DFT results

Calculations on Ga on the Cd site (GaCd) in cadmium germanium nitride in I-42d (1 in 10) with GGA-PBEsol (remark: doubtful) yield a substitutional energy of -0.36 eV.
With HSE, we obtain for the zirconium titanium vanadium nitride ZrTiV2N4 in R3m a density of states within about 0.4 eV of the Fermi energy of 0.402 states/eV per atom.
Calculations on InAl4As3Sb2(010) surface in Cm (8.4 Å film) with r²SCAN yield a valence band maximum below the vacuum level of 5.36 eV.
Calculations on the (10-10) facet of CoGa2Al6 intermetallic in P-62m (11.8 Å film) with OFR2 yield a density of states within about 0.2 eV of the Fermi energy of 0.406 states/eV per atom.
Calculations on Cd substituting for Zn in Zn2Si3O8 in C2/m (1 in 6) with GGA-PBEsol yield a substitutional energy of 1.56 eV.
Calculations on the potassium titanium oxide KTi3O6 in P2_1/m with SevenNet-0 (machine-learned potential) (remark: without LO-TO splitting) yield an ω_max(Γ) of 581 cm-1.
Calculations on a neutral Zn-on-Cd antisite in Cd3ZnSe4 in P-43m (32-atom cell) with r²SCAN yield an average displacement of first-nearest-neighbor atoms away from the defect site of -0.162 angstrom and a largest displacement of a host atom of 0.162 angstrom.
With PET-MAD-S 1.6 (machine-learned potential), we obtain for neutral interstitial P (P_i) in Ga7P2AsSb4 in R3m (42-atom cell, from the pure elements) a formation energy of 1.98 eV.
With PBE0, we obtain for Fe on the Ti site (FeTi) in titanium dioxide-II in Pbcn (1 in 8) a computed largest gap near EF of 2.200 eV, a computed energy separation between the highest filled and lowest empty states of 2.200 eV, a net μ_spin per cell of 4 μ_B and a highest spin magnetic moment among all atomic sites of 3.527 μ_B. In experiments on TiO2 (Pbcn), the band gap is 3.18 eV (powder, nanostructure, valence-loss EELS and UV-VIS diffuse reflectance).
With OFR2, we obtain for Cd11RuTe12 in C2 a highest spin magnetic moment among all atomic sites of 1.311 μ_B.
With r²SCAN, we obtain for the (100) facet of YGa4 intermetallic in Imma (4.4 Å film) a workfunction of 3.76 eV.
Calculations on the thallium tantalum chloride Tl2TaCl6 in P-3m1 with DFT-LDA yield a heat of formation of -1.32 eV/atom.
With HSE, we obtain for Au3SnBi3 intermetallic in R-3 (remark: doubtful: it includes the strain energy of another functional's geometry) a heat of formation of 0.05 eV/atom.
With optPBE-vdW, we obtain for Ga3Al2P3Sb2(11-20) surface in R3m (8.1 Å film) (remark: doubtful: it includes the strain energy of another functional's geometry) a surface formation energy of 0.61 J/m^2.
Calculations on barium iridate(10-10) surface in P6_3mc (4.9 Å film) with r²SCAN yield a computed E_gap of 0.00 eV. In the lab, bulk BaIrO3 (9R, C2/m) shows an optical gap of 0.15 eV (single crystal, approximate, gap opening below the 180 K magnetic transition).
Calculations on Ba5Ag intermetallic in P4/mmm with MACE-MPA-0 (machine-learned potential) yield a frequency of the lowest Γ-point optical mode (negative values denote imaginary frequencies) of 23.07 cm-1.